DFT results

Measurements on PbTiO3 (P4mm) find a highest zone-centre phonon of 626.8 cm⁻¹ (tetragonal perovskite, ceramic, 300 K, unpolarised Raman). Calculations on tetragonal PbTiO<sub>3</sub> with PBE (remark: without LO-TO splitting) yield a top zone-centre optical mode of 749 cm^-1. Calculations on LuTaO<sub>4</sub> (P2/c, #13) (uniaxially strained by -1.5% along [100]) with PBE yield a computed lowest direct band-gap energy E<sub>dir</sub> of 4.402 eV. With MACE-MPA-0 (machine-learned potential), we obtain for Zn<sub>3</sub>SeTe<sub>2</sub> (Imm2, #44) a compression modulus of 48 GPa. Calculations on GaB3N2As2 (Pmm2) with PBE0@PBE yield a computed energy band gap of 1.53 eV. With PBE, we obtain for CoRhPdSn (F-43m, #216) (P = 15 GPa) a magnetization M of 0.45 μB/atom. With PBE, we obtain for Cs<sub>2</sub>Cd<sub>2</sub>Cl<sub>3</sub>Br<sub>3</sub> (P-6m2, #187) (+2% equibiaxial strain in (10-10)) a lattice constant c of 6.897 Å, a calculated density of 3.853 g cm⁻³, a mean nearest-neighbour distance of 2.951 Å, a min. Cl–1NN distance of 2.672 Å, a distance from Cl to its farthest first-shell neighbor of 2.683 Å and a strain along the (10-10) plane normal of -1.190 %. With r²SCAN+rVV10, we obtain for W<sub>2</sub>Mo<sub>3</sub>N<sub>5</sub> (P-6m2, #187) (uniaxially strained by +2.4% along [0001]) (remark: doubtful: it includes the strain energy of another functional's geometry) a strain energy of 15.20 meV atom⁻¹. Calculations on Mg<sub>2</sub>ZnO<sub>3</sub> (P-3m1, #164) (uniaxial strain ∥ [1-100]: +1.6%, transverse dimensions constant) with GLLB-SC yield an electron effective mass m* of 0.38 mₑ. With revPBE, we obtain for PbSi<sub>3</sub>C<sub>2</sub>Ge<sub>2</sub> (Cmm2, #35) an average DOS within approximately ±0.2 eV of the Fermi level of 0.267 states/eV per atom. Experiment gives unstrained ZrOs2 (C14, P63/mmc) a = 5.219, c = 8.538 Å. With r2SCAN, we obtain for hexagonal Laves phase ZrOs<sub>2</sub> (-2.4% equibiaxial strain in (0001)) a lattice parameter along the a axis of 5.075 Å, a lattice constant c of 8.791 Å, a calculated density of 15.98 g cm⁻³, a mean nearest-neighbour distance of 2.675 Å, a min. Zr–1NN distance of 2.993 Å and a distance from Zr to its farthest first-shell neighbor of 3.175 Å. With PBEsol, we obtain for RuNi<sub>2</sub>Ge<sub>6</sub> (P-3m1, #164) (cell parameters taken from RuNi<sub>2</sub>Si<sub>6</sub>) a mean nearest-neighbour distance of 2.342 Å and a mean first-shell distance ⟨R⟩ for the Ge site of 2.555 Å. With PET-OMat-S (machine-learned potential), we obtain for Lu<sub>3</sub>Sc<sub>5</sub>S (P-62m, #189) a heat of formation of -0.36 eV atom⁻¹. In the lab, PdZn (P4/mmm) shows a volume of 14.06 Å³/atom (diffraction). Calculations on beta1-PdZn with RPBE yield a volume of 14.8 Å^3/atom. With EAM (force field), we obtain for Co<sub>4</sub>AgCu<sub>3</sub> (I4/mmm, #139) (uniaxially strained by +0.8% along [001]) a volume of 12.3 Å^3/atom. As measured, unstrained In (I4/mmm) has a volume of 26.14 Å³/atom (diffraction). With PBE, we obtain for In (I4/mmm) (+1.2% biaxial strain in the (001) plane) a volume of 27.7 Å^3/atom. With rev-vdW-DF2, we obtain for NbW<sub>3</sub>Te<sub>8</sub> (P-6m2, #187) a volume of 26.0 Å^3/atom. Calculations on Li2MnO2 (P-3m1) with LDA yield a magnetization M of 1.00 μB/atom. With PBE, we obtain for MnHfF<sub>6</sub> (Fm-3m, #225) a maximum site-projected spin moment of 4.233 μB. With PBEsol, we obtain for Li<sub>2</sub>SrGa<sub>2</sub> (I4/mmm, #139) (+3% equibiaxial strain in (001)) a lowest optical phonon frequency at Γ (imaginary shown as negative) of 68.83 cm^-1. Calculations on InGaPSb (Pm, #6) ((001) biaxial strain, ε<sub>∥</sub> = +1.5%, ε<sub>⊥</sub> = 0) with SevenNet-0 (machine-learned potential) yield a strain energy of 3.729 meV atom⁻¹ and a mean in-plane stress (negative in compression) of 1.359 GPa. With PBEsol, we obtain for CdZnSi (P-6m2, #187) (P = 8 GPa) a computed energy band gap of 0.00 eV. With SevenNet-0 (machine-learned potential), we obtain for Sc<sub>3</sub>GaH<sub>12</sub> (R-3m, #166) a G<sub>VRH</sub> of 8.51 GPa, an aggregate Young's modulus Y (VRH) of 22.26 GPa, a second-order elastic constant C<sub>11</sub> of 40.52 GPa, a second-order elastic constant C<sub>12</sub> of 10.07 GPa, a second-order elastic constant C<sub>13</sub> of 2.92 GPa and a second-order elastic constant C<sub>33</sub> of 62.35 GPa. Calculations on In4TeSe2S (P3m1) with MACE-MPA-0+D3(BJ) (machine-learned potential) yield a G<sub>VRH</sub> of 12.51 GPa, an aggregate Young's modulus Y (VRH) of 32.77 GPa, a second-order elastic constant C<sub>11</sub> of 58.25 GPa, a second-order elastic constant C<sub>12</sub> of 21.45 GPa, a second-order elastic constant C<sub>13</sub> of 14.49 GPa and a second-order elastic constant C<sub>33</sub> of 45.02 GPa. With SCAN, we obtain for β-Ag2Te (P21/c) (-0.8% biaxial strain in the (010) plane) (remark: doubtful) an average DOS within approximately ±0.4 eV of the Fermi level of 0.058 states/eV per atom.